First-principles data

compound; space group; theory; formation enthalpy [eV per atom]; lab value
monoclinic Rh1 Si2 Y2; C2/m, no. 12; r2SCAN; -1.03; -
Ag2SnSe2S; Cmc21; HSE06+D3; -0.27; -
Ca2N; R-3m; vdW-DF-cx; -0.89; -
Cd2SnGeP4; I-4; r²SCAN+rVV10; -0.16; -
orthorhombic Cu1 Gd1 K1 O3; Immm, no. 71; r²SCAN+U; -2.15; -
A15 niobium-tin; -; PBEsol; -0.21; NbSn0.3333 (alloy, Pm-3n): formation enthalpy -21.59 kJ/mol (298 K, Knudsen effusion mass spectrometry at high temperature)
hexagonal antiperovskite Ba3SbN; P63/mmc, no. 194; r²SCAN+rVV10; -1.13; -
monoclinic ordered CdSnAs0.5P1.5; C2, no. 5; r2SCAN; -0.18; -
hexagonal Al1 C1 O1 Y1; P63mc, no. 186; rev-vdW-DF2; -1.78; -
monoclinic Dy4 Mg1 S7; Cm, no. 8; r²SCAN+rVV10; -2.29; -
xenotime YPO4; I41/amd; r²SCAN0; -3.38; -
monoclinic Cu1 P3 Si2; Cc, no. 9; HSE06; -0.27; -
monoclinic C1 N3 O2 Rb1; Pm, no. 6; HSE06; -0.23; -
orthorhombic Cu4 Pd1; Cmmm, no. 65; r2SCAN; -0.08; -
langasite-type Ca3Al3NbSi2O14; -; r2SCAN; -3.27; -
cubic F12 Hg4 K3; Im-3, no. 204; r²SCAN+rVV10; -2.02; -
hexagonal B2 Ir3 Sc1; P6/mmm, no. 191; r2SCAN; -0.69; -
Cd2Zn2Te3Se; C2; HSEsol; -0.61; -
hexagonal Pt1 Sm1 Sn1; P-62m, no. 189; r2SCAN; -1.17; -
Na4Sc3InSi8O24; P2; r2SCAN; -3.03; -
Be2SeS; P-4m2; r²SCAN+rVV10; -1.08; -
orthorhombic Cu1 In2 Mg1; Cmcm, no. 63; r²SCAN+rVV10; -0.09; -
orthorhombic La4 O4 S3; Amm2, no. 38; HSE06; -3.03; -
tetragonal Hf3 Ni4 Sb4; I-42m, no. 121; r2SCAN; -0.67; -